wurtzite AlN (space group P63mc); PBEsol; hole mass (harmonic mean over directions): 0.674 m_e
VWO$_{4}$ (space group I-4m2), started as F222; PBE; density of states within about 0.2 eV of the Fermi level: 0.514 states/eV per atom; spin polarisation near the Fermi level: 77.23 %; largest spin moment on one atom: 2.020 μB; energy relative to the I-4m2 structure: 0.00 meV/atom
TaWC2 (space group Pmm2), -1% biaxial strain in the (001) plane; PBE; volume: 10.9 Å³/atom
Zr3Ni3Sb4 (space group I-43d), at 2.5 GPa; r2SCAN (remark: without LO-TO splitting); highest zone-center phonon: 281 cm-1
RuKCsF$_{6}$ (space group F-43m); LDA (remark: doubtful); largest spin moment on one atom: 1.473 μB
SnMg$_{2}$SiO$_{6}$ (space group R3), +3% uniaxial strain along [0001]; PBEsol; theoretical band gap: 3.50 eV
FeCs$_{2}$O$_{2}$ (space group Ibam); PBE+U; lattice constant a: 8.015 Å; lattice constant b: 10.78 Å; lattice constant c: 5.689 Å
wurtzite Si$_{0.5}$Ge$_{0.5}$, -2.4% biaxial strain in the (0001) plane, other dimensions held; GW (G0W0 from PBE); theoretical smallest direct gap: 1.323 eV
TaGe$_{2}$ (tantalum digermanide) (space group P6$_{2}$22); PBEsol; volume: 15.8 Å³/atom [experiment: volume = 15.79 Å³/atom (diffraction)]
In$_{2}$PbO$_{4}$ (space group Ama2), +1.5% shear strain between [001] and [010]; r2SCAN; energy relative to the unstrained cell: 0.150 meV/atom; shear stress: 0.162 GPa
SnTiPb$_{2}$O$_{6}$ (space group P4mm); WC; electron effective mass: 0.76 m_e
Ba$_{2}$FeTaO$_{6}$ (barium iron tantalate) (space group P4/mmm); r2SCAN (remark: not the ground state); volume: 13.5 Å³/atom
ZnSnN$_{2}$ (zinc tin nitride) (space group P3m1); PBEsol; formation energy: 0.04 eV/atom
In3NPAs (space group P3m1); LDA; density of states within about 0.2 eV of the Fermi level: 0.127 states/eV per atom
AlCdY$_{3}$S$_{7}$ (space group P6$_{3}$), +1.5% biaxial strain in the (0001) plane, other dimensions held; PBEsol; energy relative to the unstrained cell: 3.503 meV/atom; mean in-plane stress, positive in tension: 1.916 GPa
ordered KCl$_{0.6}$Br$_{0.4}$ (space group Immm); optB88-vdW; formation energy: -2.27 eV/atom
Sc$_{2}$Sb$_{2}$Se$_{3}$Te$_{3}$ (space group Cm); PBE+D3(BJ); density: 5.754 g/cm³; mean distance to the nearest neighbour: 2.778 Å; lattice constant a: 19.54 Å; lattice constant b: 4.047 Å; lattice constant c: 7.006 Å; β of the conventional cell: 96.88 °
BiPS$_{3}$, 2D slab; TPSS (remark: doubtful: it includes the strain energy of another functional's geometry); formation energy: -0.15 eV/atom
HfZrMo2N4 (space group Pmm2); PBEsol; volume: 10.6 Å³/atom
BiTeF (space group P63mc); GW (G0W0 from PBE); theoretical smallest direct gap: 1.870 eV
PbSnSi$_{3}$Ge$_{5}$ (space group P1); MS2 (remark: doubtful: it includes the strain energy of another functional's geometry); formation energy: 0.12 eV/atom
CrN (chromium nitride) (space group I4/mmm), +2.4% biaxial strain in the (001) plane, other dimensions held; MACE-MPA-0 (machine-learned potential); energy relative to the unstrained cell: 9.120 meV/atom; mean in-plane stress, positive in tension: 6.395 GPa
Zr$_{5}$HfN$_{6}$ (space group P-6m2), -1% biaxial strain in the (10-10) plane; PBEsol; density of states within about 0.4 eV of the Fermi level: 0.255 states/eV per atom; energy relative to the unstrained cell: 4.565 meV/atom; mean in-plane stress, positive in tension: -6.117 GPa
CuNiHf$_{2}$ (space group Amm2); SCAN; density of states within about 0.2 eV of the Fermi level: 0.881 states/eV per atom; mean Fermi velocity: 2.351 10⁵ m/s